{"compound": "(110) K₂Pd₂CoS₄ surface", "space_group": "Fmmm", "system": "slab thickness = 7.9 Å", "method": "DFT (PBEsol)", "computed band gap [eV]": 0.0}
{"compound": "CoAuCu₄Sn₆", "space_group": "P3̄m1", "method": "DFT (PBEsol)", "lowest optical phonon at the zone centre (negative if imaginary) [cm⁻¹]": 46.78}
{"compound": "CuZn₃InS₅", "space_group": "P1", "system": "magnesium on the zinc site (site 6 of 6), substitution level 1/12", "method": "r2SCAN meta-GGA", "lattice constant a [Å]": 6.333, "lattice constant b [Å]": 6.679, "lattice constant c [Å]": 10.20, "mean distance from the doped site to its 4 nearest neighbours [Å]": 2.431, "change in volume per atom [%]": 0.775}
{"compound": "Ti₂GaC", "space_group": "R3̄m", "system": "neutral titanium-on-gallium antisite defect, 28 atoms per supercell", "method": "BEEF-vdW", "density of states within about 0.4 eV of the Fermi level [states/eV per atom]": 0.587}
{"compound": "(110) Ta₃In surface", "space_group": "P4/mmm", "system": "slab thickness = 4.8 Å", "method": "r2SCAN meta-GGA", "mean distance to the nearest neighbour [Å]": 2.761, "distance between the film's outermost nuclei [Å]": 3.699, "shortest distance between two atoms [Å]": 2.660}
{"compound": "BeHg3Te4", "space_group": "Amm2", "system": "Ag substituting for Hg (site 2 of 2), 1 in 12", "method": "rVV10", "remark": "doubtful: it includes the strain energy of another functional's geometry", "substitution energy [eV]": 0.2}
{"compound": "InBi2Te4", "space_group": "R-3m", "system": "neutral Te vacancy (3-fold site), 28-atom cell, from the pure elements", "method": "rVV10", "defect formation energy [eV]": 1.2}
{"compound": "MgFeIr2", "space_group": "Fm-3m", "system": "(110) surface, 4.3 Å film", "method": "HSE06 hybrid DFT", "remark": "doubtful: it includes the strain energy of another functional's geometry", "surface energy [J/m²]": 2.2}
{"compound": "InGa₆P₇", "space_group": "P1", "system": "neutral gallium vacancy (site 2 of 3), relative to the pure elements, supercell of 28 atoms", "method": "DFT (PBEsol)", "remark": "doubtful", "defect formation energy [eV]": 4.2}
{"compound": "ReTe₂ (rhenium ditelluride)", "system": "neutral tellurium vacancy (site 1 of 4) in a sheet, 36-site supercell, μ_Te at the Te-rich limit", "method": "PET-OMat-S (machine-learned potential)", "defect formation energy [eV]": 2.2}
{"compound": "Nb4CrSi3", "system": "(101) film, about 9 Å thick, with Ta for the outermost Nb", "method": "HSE06 hybrid DFT", "work function [eV]": 4.3}
{"compound": "CeNi2As2", "space_group": "P4/nmm", "system": "neutral Ni vacancy (5-fold site), 30-atom cell", "method": "DFT (PBEsol)", "net spin moment of the cell [μB]": 0.194, "largest spin moment on one atom [μB]": 0.112}
{"compound": "Ba₂SrPbO₅", "space_group": "P4̄2m", "method": "MS1", "energy of formation [eV per atom]": -2.1}
{"compound": "MgY2AlN", "space_group": "P4/mmm", "system": "neutral Mg-on-Y antisite, 40-atom cell, from the pure elements", "method": "r²SCAN+SOC", "remark": "doubtful: it includes the strain energy of another functional's geometry", "defect formation energy [eV]": 1.6}
{"compound": "TbB2", "space_group": "P6/mmm", "method": "BLYP+U+SOC", "density of states within about 0.2 eV of the Fermi level [states/eV per atom]": 0.443, "largest spin moment on one atom [μB]": 5.933, "largest orbital moment on one atom, in size [μB]": 0.931, "measured": "ordered moment = 8.3 μB (for Tb, 5 K, neutron powder diffraction)"}
{"compound": "Ta₂V₃Re₆Si", "space_group": "Amm2", "method": "N12", "density of states within about 0.4 eV of the Fermi level [states/eV per atom]": 0.493, "energy of mixing from V5Re6Si and Ta5Re6Si in the Cmmm structure [meV/atom]": 37.98}